{"formula": "Cu2In2SnSb", "sg": "R3m", "xc": "r2SCAN", "G_VRH [GPa]": 19.55, "Young's modulus (Voigt–Reuss–Hill average) [GPa]": 53.76, "c11 [GPa]": 100.2, "c12 [GPa]": 56.51, "c13 [GPa]": 60.30, "c33 [GPa]": 90.49}
{"formula": "Sr2TeCl2", "sg": "P-3m1", "xc": "r²SCAN+D3(BJ)", "G_VRH [GPa]": 18.32, "Young's modulus (Voigt–Reuss–Hill average) [GPa]": 47.31, "c11 [GPa]": 57.83, "c12 [GPa]": 27.49, "c13 [GPa]": 29.31}
{"formula": "tetragonal V5RhCd2", "sg": "P-4m2, no. 115", "xc": "MACE-MPA-0 (machine-learned potential)", "G_VRH [GPa]": 26.94, "Young's modulus (Voigt–Reuss–Hill average) [GPa]": 75.97, "c11 [GPa]": 232.1, "c12 [GPa]": 79.45, "c13 [GPa]": 105.5, "c33 [GPa]": 222.4}
{"formula": "hexagonal La3ScSb5", "sg": "P6_3/mcm, no. 193", "xc": "PET-OMat-S (machine-learned potential)", "G_VRH [GPa]": 31.69, "Young's modulus (Voigt–Reuss–Hill average) [GPa]": 80.54, "c11 [GPa]": 107.0, "c12 [GPa]": 43.81, "c13 [GPa]": 27.86, "c33 [GPa]": 114.5}
{"formula": "KInS2", "sg": "C2", "xc": "PET-MAD-S 1.6 (machine-learned potential)", "G_VRH [GPa]": 6.40, "Young's modulus (Voigt–Reuss–Hill average) [GPa]": 16.63, "Poisson's ratio νH in the Hill approximation": 0.300, "longitudinal sound velocity vl (polycrystalline) [km/s]": 2.930, "S-wave velocity of the polycrystalline material [km/s]": 1.566, "elastic-constant Debye temperature TD [K]": 159.7}
{"formula": "trigonal TaVSi3C5", "sg": "P3m1, no. 156", "xc": "PET-OMat-S (machine-learned potential)", "G_VRH [GPa]": 67.76, "Young's modulus (Voigt–Reuss–Hill average) [GPa]": 182.3, "c11 [GPa]": 352.0, "c12 [GPa]": 95.86, "c13 [GPa]": 124.6, "c33 [GPa]": 376.4}
{"formula": "tetragonal MoNi9Sb2", "sg": "P4/mmm, no. 123", "xc": "MACE-MPA-0 (machine-learned potential)", "G_VRH [GPa]": 67.33, "Young's modulus (Voigt–Reuss–Hill average) [GPa]": 178.3, "c11 [GPa]": 256.8, "c12 [GPa]": 134.8, "c13 [GPa]": 130.2, "c33 [GPa]": 223.9}
{"formula": "cubic MgRh2S4", "sg": "Fd-3m, no. 227", "case": "constrained to the MnRh2S4 lattice", "xc": "PET-OMat-S (machine-learned potential)", "G_VRH [GPa]": 37.90, "Young's modulus (Voigt–Reuss–Hill average) [GPa]": 102.2, "c11 [GPa]": 147.2, "c12 [GPa]": 95.19, "c44 [GPa]": 48.82, "Poisson's ratio νH in the Hill approximation": 0.349}
{"formula": "hexagonal TiC (titanium monocarbide)", "sg": "P6_3/mmc, no. 194", "measured": "TiC (Fm-3m): shear modulus 184 GPa, Poisson's ratio 0.17 (sound velocity), longitudinal speed of sound 10.03 km/s (298 K), transverse speed of sound 6.1 km/s (ceramic, 96% dense, pulse-echo ultrasonic); TiC (fcc, Fm-3m): Young's modulus 450 GPa", "xc": "MEAM (force field)", "G_VRH [GPa]": 146.8, "Young's modulus (Voigt–Reuss–Hill average) [GPa]": 365.9, "energy relative to the rock-salt phase [meV/atom]": -156.8, "Poisson's ratio νH in the Hill approximation": 0.246, "longitudinal sound velocity vl (polycrystalline) [km/s]": 9.864, "S-wave velocity of the polycrystalline material [km/s]": 5.727}
{"formula": "cubic Mg2Pd", "sg": "Fm-3m, no. 225", "xc": "CHGNet 0.3.0 (machine-learned potential)", "G_VRH [GPa]": 10.61, "Young's modulus (Voigt–Reuss–Hill average) [GPa]": 29.52, "c11 [GPa]": 62.86, "c12 [GPa]": 36.29, "c44 [GPa]": 9.13, "Poisson's ratio νH in the Hill approximation": 0.391}
{"formula": "rhombohedral CsK2Au3Sb2", "sg": "R-3m, no. 166", "xc": "PET-OMat-S (machine-learned potential)", "G_VRH [GPa]": 7.47, "Young's modulus (Voigt–Reuss–Hill average) [GPa]": 19.13, "c11 [GPa]": 21.16, "c12 [GPa]": 6.79, "c13 [GPa]": 12.22, "c33 [GPa]": 32.26}
{"formula": "LiMgSeH", "sg": "R-3m", "xc": "PET-OMat-S (machine-learned potential)", "G_VRH [GPa]": 10.13, "Young's modulus (Voigt–Reuss–Hill average) [GPa]": 27.11, "c11 [GPa]": 49.28, "c12 [GPa]": 31.51, "c13 [GPa]": 15.85, "c33 [GPa]": 35.69}
{"formula": "tetragonal LaAu2O4", "sg": "I4_1/a, no. 88", "xc": "SevenNet-l3i5 (machine-learned potential)", "G_VRH [GPa]": 34.66, "Young's modulus (Voigt–Reuss–Hill average) [GPa]": 95.39, "c11 [GPa]": 170.5, "c12 [GPa]": 93.97, "c13 [GPa]": 106.6, "c33 [GPa]": 210.0}
{"formula": "rhombohedral Cd3Al2S5Se", "sg": "R3, no. 146", "xc": "SevenNet-l3i5 (machine-learned potential)", "G_VRH [GPa]": 16.05, "Young's modulus (Voigt–Reuss–Hill average) [GPa]": 42.23, "c11 [GPa]": 58.22, "c12 [GPa]": 26.33, "c13 [GPa]": 26.92, "c33 [GPa]": 68.69}
{"formula": "monoclinic CuAlO2 (cuprous aluminate)", "sg": "C2, no. 5", "xc": "MACE-MPA-0 (machine-learned potential)", "remark": "doubtful", "G_VRH [GPa]": 32.20, "Young's modulus (Voigt–Reuss–Hill average) [GPa]": 89.32, "Poisson's ratio νH in the Hill approximation": 0.387, "longitudinal sound velocity vl (polycrystalline) [km/s]": 6.241, "S-wave velocity of the polycrystalline material [km/s]": 2.679, "elastic-constant Debye temperature TD [K]": 401.2}
{"formula": "orthorhombic ordered AlP0.2As0.8", "sg": "Imm2, no. 44", "xc": "GFN1-xTB (tight binding)", "G_VRH [GPa]": 29.96, "Young's modulus (Voigt–Reuss–Hill average) [GPa]": 78.30, "Poisson's ratio νH in the Hill approximation": 0.307, "empirical-model Hv [GPa]": 4.523, "longitudinal sound velocity vl (polycrystalline) [km/s]": 5.479, "S-wave velocity of the polycrystalline material [km/s]": 2.892}